First-principles data

Within r2SCAN, Y2OsPt3Si4 (P-4m2) (+1.2% biaxial strain in the (001) plane) is found to have a density of electronic states g(E) within roughly 0.2 eV on either side of the Fermi level of 0.282 states/eV per atom, a total energy per atom referenced to zero strain of 4.090 meV atom⁻¹ and a direction-averaged in-plane stress σ_ip (positive for tension) of 3.201 GPa.
Cu2GeSeTe2 (Cmc21, orthorhombic) was studied in BEEF-vdW, where its density of electronic states g(E) within roughly 0.4 eV on either side of the Fermi level equals 0.286 states/eV per atom.
Within PBEsol, MnAc2O4 (I4/mmm) is found to have a heat of formation of -2.81 eV/atom.
Within HSE06, β-cobalt (-1% uniaxial deformation along [001]) is found to have a density of electronic states g(E) within roughly 0.2 eV on either side of the Fermi level of 0.432 states/eV per atom, a spin polarisation of the electronic states near the Fermi level of -53.85 % and a highest spin moment of any atom of 1.974 Bohr magnetons. As measured, Co (cubic close-packed (fcc), nanocrystalline, Fm-3m) has an ordered moment of 1.8 μB (film, 21.6 nm, for Co, 300 K, SQUID magnetometry).
Within r2SCAN, Ag4Fe2Sn2Se7S (Pm) (at 2 GPa) is found to have a maximum distance from S to its first-shell neighbors of 2.503 Å and a volumetric change of -3.524 %.
WMo2Se4Te2 (P-6m2) was studied in HSE12, where its calculated band gap equals 0.95 eV.
LiCsO8BrCl (R3m, rhombohedral) was studied in PBEsol (remark: doubtful), where its hole effective mass (harmonic mean over directions) equals 4.484 m_e.
CS14 (R-3m) (at 1.5 GPa) was studied in r²SCAN+D4, where its calculated band gap equals 2.54 eV.
AlNaSiO4 (I-4, tetragonal) was studied in HSEsol, where its calculated band gap equals 6.72 eV.
BaAg2AlS4 (I-42m) was studied in r2SCAN, where its density of electronic states g(E) within roughly 0.2 eV on either side of the Fermi level equals 0.389 states/eV per atom.
Al3AgPr (I4mm, tetragonal) ((100) plane strained biaxially by -0.75%) was studied in PET-OMat-S (machine-learned potential), where its V/N equals 20.7 Å³/atom.
Co5Fe3Mn2 (P4/mmm, tetragonal) (pressurized to 12 GPa) was studied in PBEsol, where its density of electronic states g(E) within roughly 0.2 eV on either side of the Fermi level equals 1.357 states/eV per atom, its spin polarisation of the electronic states near the Fermi level equals 25.85 % and its highest spin moment of any atom equals 1.814 Bohr magnetons.
Within HSE06, YZn2SrTe4 (P2/m, monoclinic) is found to have a calculated band gap of 0.00 eV.
Ga7P2N4Sb (R3m, rhombohedral) was studied in PBEsol, where its V/N equals 15.7 Å³/atom.
NaHSe (sodium hydrogen selenide) (C2/m, monoclinic) was studied in N12 (remark: doubtful: it includes the strain energy of another functional's geometry), where its ΔE (vs. P4/nmm phase) equals 29.37 meV atom⁻¹.
Within PBE0+SOC, C16H12N8Te2 (P-1, triclinic) is found to have a calculated band gap of 3.39 eV.